{"compound": "trigonal Ni₄PSe₂", "space_group": "P-3m1, trigonal", "method": "r²SCAN+rVV10", "volume [Å³/atom]": 15.3}
{"compound": "cubic TiMnRu₂", "space_group": "Fm-3m, cubic", "method": "r2SCAN meta-GGA", "volume [Å³/atom]": 14.0}
{"compound": "Ba4MgAgSi2", "space_group": "I4/mcm", "method": "r2SCAN meta-GGA", "volume [Å³/atom]": 31.9}
{"compound": "inverse trirutile Cr2WO6", "space_group": "P42/mnm", "method": "r²SCAN+U", "volume [Å³/atom]": 10.4, "experiment": "volume 10.28 Å³/atom (diffraction)"}
{"compound": "BaNiTe2", "space_group": "Cmcm", "method": "r2SCAN meta-GGA", "volume [Å³/atom]": 32.8}
{"compound": "monoclinic Bi₆Po₂Te₄Se₃", "space_group": "C2/m, monoclinic", "method": "r²SCAN+D4", "volume [Å³/atom]": 33.7}
{"compound": "SrCu(SO3)2", "space_group": "C2/c", "method": "r2SCAN meta-GGA", "volume [Å³/atom]": 13.5}
{"compound": "monoclinic Ti₂TaN₂", "space_group": "C2/m, monoclinic", "method": "r2SCAN meta-GGA", "volume [Å³/atom]": 11.5}
{"compound": "tetragonal Nb₂BeB₂", "space_group": "P4/mbm, tetragonal", "method": "r2SCAN meta-GGA", "volume [Å³/atom]": 11.0}
{"compound": "HfSbPS6", "space_group": "P21/c", "method": "r²SCAN+rVV10", "volume [Å³/atom]": 26.2}
{"compound": "tetragonal MnFe₂B₂", "space_group": "P4/mbm, tetragonal", "method": "r2SCAN meta-GGA", "volume [Å³/atom]": 8.9}
{"compound": "monoclinic NaZnAlN₂", "space_group": "P2₁/c, monoclinic", "method": "r2SCAN meta-GGA", "volume [Å³/atom]": 11.8}
{"compound": "orthorhombic AgAlSnS₄", "space_group": "Imma, orthorhombic", "method": "r2SCAN meta-GGA", "volume [Å³/atom]": 20.6}
{"compound": "monoclinic Mg₂Ti(CN₂)N₂", "space_group": "C2/m, monoclinic", "method": "r²SCAN+rVV10", "volume [Å³/atom]": 9.9}
{"compound": "triclinic BiGeNbSe₆", "space_group": "P1, triclinic", "method": "r²SCAN+rVV10", "volume [Å³/atom]": 27.8}
{"compound": "trigonal Al₃C₂", "space_group": "P-3m1, trigonal", "method": "r2SCAN meta-GGA", "volume [Å³/atom]": 12.1}
{"compound": "orthorhombic LiBiO₂", "space_group": "Fdd2, orthorhombic", "method": "optB86b-vdW", "volume [Å³/atom]": 13.6, "experiment": "LiBiO2 (Ibam): volume 14.51 Å³/atom (diffraction)"}
{"compound": "orthorhombic BiSbS₃", "space_group": "Pnma, orthorhombic", "system": "NSP calculation", "method": "r²SCAN+rVV10", "volume [Å³/atom]": 25.0}
{"compound": "monoclinic Sn₃O₅Te", "space_group": "P2₁, monoclinic", "method": "r²SCAN+rVV10", "volume [Å³/atom]": 15.8}
{"compound": "orthorhombic RaBa₂HfO₅", "space_group": "Immm, orthorhombic", "method": "r2SCAN meta-GGA", "volume [Å³/atom]": 18.2}
{"compound": "rhombohedral Zr₂AgB₃", "space_group": "R-3m, rhombohedral", "method": "r2SCAN meta-GGA", "volume [Å³/atom]": 12.7}
{"compound": "MgGaAlSnAs4", "space_group": "Pc", "method": "r²SCAN+rVV10", "volume [Å³/atom]": 24.9}
{"compound": "TlPd2TiO5", "space_group": "Cmmm", "method": "r2SCAN meta-GGA", "volume [Å³/atom]": 12.8}
{"compound": "tetragonal BaGeBi₂", "space_group": "I-42d, tetragonal", "method": "r²SCAN+rVV10", "volume [Å³/atom]": 35.8}